{"formula": "In₂NiO₄ spinel", "xc": "PET-OMat-S (machine-learned potential)", "B0 [GPa]": 137}
{"formula": "B3 zinc oxide", "xc": "PET-MAD-S 1.6+D3(BJ) (machine-learned potential)", "B0 [GPa]": 150, "experiment": "ZnO (wurtzite, P63mc): bulk modulus 142.4 GPa"}
{"formula": "trigonal AsIn₄P₃", "sg": "P3m1", "xc": "SevenNet-l3i5 (machine-learned potential)", "B0 [GPa]": 55}
{"formula": "wurtzite indium arsenide", "xc": "PET-OMAD-S (machine-learned potential)", "B0 [GPa]": 52, "experiment": "InAs (cubic, F-43m): bulk modulus 58 GPa"}
{"formula": "cubic cuprous oxide", "sg": "Pn3̄m", "xc": "LDA", "B0 [GPa]": 146, "experiment": "bulk modulus 105.7 GPa (Cu2O type, 293 K, adiabatic, Hill average from single-crystal elastic constants, ultrasonic pulse)"}
{"formula": "SnWSe4", "sg": "P-6m2", "xc": "LDA", "B0 [GPa]": 49}
{"formula": "orthorhombic CoFeMn₂", "sg": "Pmmm", "xc": "LDA", "B0 [GPa]": 255}
{"formula": "Na4MgCd", "sg": "I422", "xc": "PET-OMAD-S (machine-learned potential)", "B0 [GPa]": 14}
{"formula": "Janus SSeSn", "xc": "PET-OMAD-S+D3(BJ) (machine-learned potential)", "B0 [GPa]": 43}
{"formula": "trigonal magnesium antimonide", "case": "in the unit cell of Mg₃Bi₂", "xc": "PBEsol", "B0 [GPa]": 33, "experiment": "unstrained Mg3Sb2 (P-3m1): bulk modulus 36.4 GPa (resonant ultrasound spectroscopy)"}
{"formula": "zinc blende aluminum arsenide", "xc": "GFN1-xTB (tight binding)", "B0 [GPa]": 67, "experiment": "bulk modulus 77 GPa (zincblende)"}
{"formula": "inverse perovskite Ba₃OPb", "sg": "Pm3̄m", "xc": "PBEsol", "B0 [GPa]": 40}
{"formula": "rhombohedral CaGaN₂Sc", "sg": "R3m", "xc": "PET-MAD-S 1.6 (machine-learned potential)", "B0 [GPa]": 110}
{"formula": "HfO2", "sg": "P42/nmc", "xc": "r2SCAN", "B0 [GPa]": 203, "experiment": "HfO2 (PbCl2 type, Pnma): bulk modulus 340 GPa"}
{"formula": "BiSb3Te6", "sg": "C2/m", "xc": "PET-OMat-S+D3(BJ) (machine-learned potential)", "B0 [GPa]": 30, "experiment": "BiSb3Te6 (alloy, R-3m): bulk modulus 39 GPa (ultrasonic pulse-echo)"}
{"formula": "tetragonal In₂PSb", "sg": "P4̄m2", "xc": "PBE", "B0 [GPa]": 46}